{"compound": "NbTi2Si2C5", "space_group": "P3m1", "method": "DFT (LDA)", "density of states within about 0.4 eV of the Fermi level [states/eV per atom]": 0.322}
{"compound": "CaIrP", "space_group": "I41md", "system": "(100) surface, 8.3 Å film", "method": "vdW-DF2", "work function [eV]": 3.75}
{"compound": "orthorhombic AlCZr3", "space_group": "Cmcm", "system": "neutral aluminum-on-zirconium antisite (14-fold site), 30-atom cell", "method": "DFT (r2SCAN)", "largest shift of a host atom [Å]": 0.168}
{"compound": "monoclinic AgGaSe2", "space_group": "C2/m", "experiment": "AgGaSe2 (I-42d): volume 24.26 Å³/atom (diffraction)", "method": "PET-OMAD-S (machine-learned potential)", "volume [Å³/atom]": 19.6}
{"compound": "orthorhombic GeNiO4Zn", "space_group": "Cmcm", "system": "fluorine substitutional on oxygen (2-fold site), 1 in 16", "method": "PBEsol+DMFT", "remark": "not the ground state", "largest lasting moment of a d shell in the paramagnet [μB]": 1.907, "largest instantaneous moment of a d shell [μB]": 1.933}
{"compound": "tetragonal MgPdSi2Sr", "space_group": "I-4m2", "method": "DFT-PBEsol", "density of states within about 0.4 eV of the Fermi level [states/eV per atom]": 0.346}
{"compound": "Zr3SiN", "space_group": "Cmcm", "system": "(100) surface, 6.9 Å film", "method": "hybrid DFT (HSE06)", "computed band gap [eV]": 0.00}
{"compound": "triclinic Br3InZn", "space_group": "P1", "system": "mercury substitutional on zinc (site 1 of 2), 1 in 6", "method": "PET-OMat-S (machine-learned potential)", "substitution energy [eV]": 1.39}